{"formula": "Ba2IrO4", "sg": "P2/m", "xc": "r2SCAN meta-GGA", "volume [A^3/atom]": 19.3}
{"formula": "Pt2Zr2O", "sg": "P4/mmm", "xc": "SevenNet-0 (machine-learned potential)", "volume [A^3/atom]": 15.3}
{"formula": "Sr3Al3Ge2NbO14", "sg": "P321", "xc": "r2SCAN meta-GGA", "volume [A^3/atom]": 13.2}
{"formula": "VRh", "sg": "P4/mmm", "case": "at 3 GPa", "experimental value": "VRh (P4/mmm) at ambient pressure: volume = 13.58 Å³/atom (diffraction)", "xc": "PET-OMAD-S (machine-learned potential)", "volume [A^3/atom]": 13.0}
{"formula": "PtWS4", "sg": "C2/m", "xc": "rev-vdW-DF2", "volume [A^3/atom]": 18.9}
{"formula": "NbZrB2", "sg": "Amm2", "xc": "vdW-DF-cx", "volume [A^3/atom]": 12.3}
{"formula": "CsScS2", "sg": "P63/mmc", "case": "at 2 GPa", "xc": "vdW-DF3-opt2", "volume [A^3/atom]": 24.3}
{"formula": "MoCr8", "sg": "I4/mmm", "xc": "DFT (PBEsol)", "volume [A^3/atom]": 11.7}
{"formula": "MgCd2Sn2Se5", "sg": "R-3m", "case": "R-3m ordered phase, 40% dissimilar pairs", "xc": "DFT (PBEsol)", "volume [A^3/atom]": 23.5}
{"formula": "AuPdCo6In4", "sg": "P3m1", "xc": "r2SCAN meta-GGA", "volume [A^3/atom]": 15.2}
{"formula": "Cs3RbBr4", "sg": "Im-3m", "xc": "rev-vdW-DF2", "volume [A^3/atom]": 38.6}
{"formula": "Ag2S3", "sg": "Fdd2", "xc": "MACE-MPA-0 (machine-learned potential)", "volume [A^3/atom]": 24.9}
{"formula": "alpha-SnSe", "experimental value": "SnSe (Fm-3m): volume = 27.27 Å³/atom (diffraction)", "xc": "r2SCAN+rVV10", "volume [A^3/atom]": 27.4}
{"formula": "Bi2In2Sb2Te9", "sg": "C2/m", "xc": "SCAN+rVV10", "volume [A^3/atom]": 32.7}
{"formula": "MnAl", "sg": "Pm-3m", "case": "biaxially strained by -0.5% in the (110) plane", "xc": "r2SCAN meta-GGA", "volume [A^3/atom]": 13.7}
{"formula": "Rh4Sb4SeS3", "sg": "R3", "case": "+3% biaxial strain in the (0001) plane", "xc": "HSE06 hybrid DFT", "volume [A^3/atom]": 19.2}
{"formula": "CrIrGa", "sg": "P3m1", "xc": "DFT (PBEsol)", "remark": "doubtful", "volume [A^3/atom]": 13.3}
{"formula": "Sc3VRu4", "sg": "R-3m", "case": "biaxially strained by -0.75% in the (0001) plane", "xc": "PET-OMat-S (machine-learned potential)", "volume [A^3/atom]": 15.6}
{"formula": "TaP", "sg": "Cmcm", "xc": "DFT (PBEsol)", "volume [A^3/atom]": 14.9}
{"formula": "CeRu2Sb2", "sg": "I4/mmm", "xc": "DFT (PBEsol)", "volume [A^3/atom]": 20.8}
{"formula": "Ca2PtZn2", "sg": "Immm", "xc": "PET-OMat-S (machine-learned potential)", "volume [A^3/atom]": 22.0}
{"formula": "Mg4Pt2PdCu", "sg": "R-3m", "xc": "HISS", "volume [A^3/atom]": 15.6}
{"formula": "Zr3O", "sg": "R-3c", "case": "uniaxially strained by +2.25% along [11-20]", "experimental value": "unstrained Zr3O (R-3c): volume = 17.83 Å³/atom (diffraction)", "xc": "DFT (PBEsol)", "volume [A^3/atom]": 17.6}
{"formula": "SrMg2InGe", "sg": "I4mm", "xc": "r2SCAN meta-GGA", "volume [A^3/atom]": 25.4}